Crystal, Symmetry, System, Theory, Remark, Result, measured
Ga3Al2As5, R3m, -, GGA-PBE, -, theoretical smallest direct gap 0.607 eV, "Al0.40Ga0.60As (alloy, F-43m): band gap 1.92 eV (film, 296 K, band-edge photoluminescence peak energy, composition by AES)"
monoclinic tungsten trioxide, P21/c, biaxially strained by +2% in the (001) plane, GGA-PBEsol, -, theoretical smallest direct gap 1.219 eV, "unstrained WO3 (P21/c): smallest direct gap 3.5 eV (direct optical gap, photoelectrochemical)"
Cu2AlGaO4, P-3m1, biaxially strained by -1% in the (0001) plane, WC, doubtful, hole mass (harmonic mean over directions) 3.577 m_e, -
GeSi3O8, P312, "38% unlike-species pairs, P312 ordering", rigid-ion Morse (force field), -, volume 17.6 Å³/atom, -
β-mercury, I4/mmm, -, GGA-PBE, doubtful: it relaxed to a cell whose proportions differ from the given one's by over 8%, volume 29.6 Å³/atom, Hg (P21/c): volume 45.13 Å³/atom (diffraction)
Pb2HfTiO6, P4mm, -, MACE-MPA-0 (machine-learned potential), -, volume 13.8 Å³/atom, -
Hf2WTiO8, Cmm2, -2.4% strain applied along the [001] axis, PET-OMat-S (machine-learned potential), -, "energy relative to the unstrained cell 6.708 meV/atom; uniaxial stress, positive in tension -7.339 GPa", -
Al4PAs3, Amm2, -, PBEsol+D3(BJ), -, lowest optical phonon at the zone centre (negative if imaginary) 67.29 cm⁻¹, -